Calculated properties

Cu3SbSe3 (Pnma), r2SCAN-optimized structure by DD-RSH-CAM with spin-orbit coupling -> calculated direct band gap 1.74 eV
CsCu2I3 (Cmcm) by vdW-DF2 -> atomic volume 39.6 Å³/atom [lab value: volume = 34.94 Å³/atom (diffraction)]
cubic Sc2O3 (Ia-3) by RPBE -> electronic dielectric constant 4.57 [lab value: electronic permittivity = 3.96 (square of refractive index)]
Ta (Im-3m) by r2SCAN, Reuss's bound at 300 K -> incompressibility 198 GPa [lab value: bulk modulus = 196.3 GPa]
B2 YAu (Pm-3m) by revPBE -> ΔHf -0.87 eV per atom
half-Heusler TiNiSn by r2SCAN+D4 -> ΔHf -0.59 eV per atom
Heusler Rh2MnGe (Fm-3m) by vdW-DF2 (remark: in its own antiferromagnetic order) -> net magnetization 0.00 μ_B/atom [lab value: net moment = 1.16 μB/atom]
LiCa3OsO6 (R-3c) by DFT-LDA -> μ_spin(Os) 1.04 μ_B [lab value: ordered moment = 2.2 μB (for Os, neutron powder diffraction)]